Hg$_{5}$Cd$_{2}$Te$_{7}$ (R$\bar{3}$m) by r2SCAN meta-GGA -> mean atomic volume 28.3 Å³/atom
In$_{7}$GaSe$_{4}$S$_{4}$ (P3m1), at 2 GPa by HSE06+D3 -> calculated smallest direct gap 1.412 eV
Ag$_{7}$Al (I4/mmm) by GFN1-xTB (tight binding) -> mean atomic volume 18.5 Å³/atom
FeNi$_{3}$ (P4/mmm) by DFT (PBEsol) (remark: not the ground state) -> DOS near E$_{F}$ (about ±0.4 eV) 1.329 states/eV per atom, spin polarization P close to the Fermi level -6.48 %, largest atomic spin magnetic moment 2.850 μ_B, magnetocrystalline anisotropy K per atom (K > 0 for an easy axis) -0.005 meV/atom, magneto-crystalline anisotropy energy (MAE) per volume (positive values favour an easy axis) -0.078 MJ/m³, orbital moment m$_{orb}$ of the most strongly magnetic element 0.062 μ_B [expt.: Fe0.25Ni0.75 (Pm-3m): ordered moment = 3.1 μB (single crystal, for Fe, 300 K, atomically ordered, neutron scattering); FeNi3 (Pm-3m): magnetic anisotropy constant = -0.0025 MJ/m³ (K1, atomically ordered)]
UPd4Al (F-43m, #216) by rVV10 (remark: doubtful: a missing or small moment may come from starting with too little spin, or none) -> formation energy from the elements -0.35 eV/atom
NiPd$_{5}$Si$_{3}$ (I$\bar{4}$m2), -1.5% uniaxial strain along [100], other dimensions held by r2SCAN+rVV10 -> DOS near E$_{F}$ (about ±0.2 eV) 0.462 states/eV per atom, E$_{strained}$ − E$_{unstrained}$ 2.812 meV/atom, σ (uniaxial, tension positive) -3.980 GPa
TeO2 (C2/c) by HSE06+D3 -> calculated smallest direct gap 4.722 eV, reciprocal of the direction-averaged inverse hole effective mass 1.032 m_e [expt.: TeO2 (alpha-TeO2 (paratellurite), P41212): smallest direct gap = 3.79 eV (powder, diffuse reflectance spectroscopy)]
In$_{4}$GaB$_{2}$N$_{7}$ (Imm2) by HSE06 hybrid DFT -> calculated energy gap 1.31 eV